r2SCAN meta-GGA predicts that rhombohedral Mn2Pt3S6 (No. 166) has a ρ_calc of 6.13 g cm⁻³, a formation energy ΔE_cp relative to the most competing phases of 107 meV/atom, an atomization energy per atom of 4.37 eV atom⁻¹ and an electronic density of states at the Fermi level N(E_F) of 0.38 per eV per atom.
r2SCAN meta-GGA gives triclinic MoGa2B (No. 2) a ρ_calc of 7.04 g cm⁻³, a formation energy ΔE_cp relative to the most competing phases of 63 meV/atom, an atomization energy per atom of 4.59 eV atom⁻¹ and an electronic density of states at the Fermi level N(E_F) of 0.33 per eV per atom.
r2SCAN+U predicts that orthorhombic CuCd3O4 (No. 51) has a ρ_calc of 7.80 g cm⁻³ and a formation energy ΔE_cp relative to the most competing phases of 34 meV/atom.
r2SCAN meta-GGA predicts that orthorhombic Mn2AlGe2 (No. 65) has a max. atomic moment of 3.84 μB, a saturation magnetisation μ_0M_s of 0.00 T, a magnitude of the spin polarisation P at the Fermi energy of 0.00 % and a FM stabilisation energy against the most favourable competing order of -90 meV per magnetic atom.
r2SCAN+rVV10 predicts that PdTe (P21/c) has a calculated band gap of 0.00 eV. Experimentally, PdTe (P63/mmc) has a band gap of 0 eV (a metal, no gap).
r2SCAN+rVV10 predicts that orthorhombic In2GeS5 (No. 44) has an average volume per atom of 24.5 Å3/atom.
r2SCAN meta-GGA gives Ni2CuSi2 (R-3m) a formation energy from the elements of -0.18 eV atom⁻¹.
the RPA on the volume (on r2SCAN's orbitals) gives U4Co3Ni (P-4m2) a RPA equilibrium volume of 14.78 Å3/atom.
r2SCAN+U gives monoclinic Y2Ni2O5 (No. 14) a net spin moment of 0.00 μB/atom.
r2SCAN+U predicts that huebnerite MnWO4 has a bulk modulus of 139 GPa. When it is measured, the bulk modulus is 131 GPa (single crystal, high-pressure single-crystal diffraction of Macavei and Schulz).
r2SCAN meta-GGA gives hexagonal Ba3SrO3 (No. 194) an average volume per atom of 24.1 Å3/atom.
the learned potential PET-MAD, at its own relaxed structure and not DFT's predicts that triclinic RuSO3 (No. 2) has a volume V after geometry optimisation with a machine-learned force field of 13.28 Å3/atom, a MLIP formation energy (MLIP-relaxed structures) of -0.908 eV atom⁻¹ and a MLIP energy above competing phases (MLIP-relaxed structures) of 218 meV/atom.
r2SCAN meta-GGA gives orthorhombic NaCaSb (No. 62) a net spin moment of 0.00 μB/atom.
r2SCAN meta-GGA gives tetragonal VZnC (No. 129) a net spin moment of 0.00 μB/atom.
r2SCAN meta-GGA predicts that monoclinic Al3NbO6 (No. 11) has a ρ_calc of 4.37 g cm⁻³, a formation energy ΔE_cp relative to the most competing phases of 58 meV/atom and an atomization energy per atom of 6.50 eV atom⁻¹.
r2SCAN meta-GGA predicts that Ti3Mo (Fm-3m) has a calculated band gap of 0.00 eV.